Task: estimate the PBEsol result for rhombohedral SbSeS in R3m, no. 160.
Answer: cell volume per atom 24 Å3/atom

Q: What does r²SCAN+rVV10 give for trigonal Bi2InPSe3 in P3m1, no. 156?
A: The cell volume per atom is 28 Å3/atom.

Q: What does r²SCAN+rVV10 give for cubic ThZr3 in Pm-3m, no. 221?
A: The cell volume per atom is 25 Å3/atom.

Task: estimate the r²SCAN+rVV10 result for PdPtBi4 in P4/mmm.
Answer: cell volume per atom 26 Å3/atom

Task: estimate the r2SCAN result for tetragonal SrRh2Si2 in I4/mmm, no. 139.
Answer: cell volume per atom 18 Å3/atom

Q: What does r2SCAN give for KIrO3 in Cmcm?
A: The cell volume per atom is 13 Å3/atom.

Q: What does r2SCAN give for orthorhombic BaSrPt in Pnma, no. 62?
A: The cell volume per atom is 33 Å3/atom.

Task: estimate the r²SCAN+rVV10 result for tetragonal Na2CdGeS4 in I-4, no. 82.
Answer: cell volume per atom 24 Å3/atom

Task: estimate the HSE06 result for tetragonal Na2TlAlS4 in I-4, no. 82.
Answer: cell volume per atom 25 Å3/atom

Q: What does rev-vdW-DF2 give for trigonal MoAsTe2 in P-3m1, no. 164?
A: The cell volume per atom is 25 Å3/atom.

Q: What does r2SCAN give for hexagonal BaPdSb in P63/mmc, no. 194?
A: The cell volume per atom is 30 Å3/atom.

Task: estimate the r²SCAN+rVV10 result for Tl2ZnS4 in P21/m.
Answer: cell volume per atom 24 Å3/atom

Task: estimate the r2SCAN result for TmAgZn in Pnma.
Answer: cell volume per atom 20 Å3/atom

Task: estimate the r²SCAN+rVV10 result for tetragonal RuAl2 in I4/mmm, no. 139.
Answer: cell volume per atom 14 Å3/atom

Task: estimate the r2SCAN result for LaAu3CdIn3 in Pmm2.
Answer: cell volume per atom 24 Å3/atom

Task: estimate the r2SCAN result for monoclinic Na2Cr2O7 in C2/m, no. 12 (treated as non-magnetic).
Answer: cell volume per atom 15 Å3/atom
Experiment gives Na2Cr2O7 (P-1) a volume of 14.51 Å³/atom (diffraction).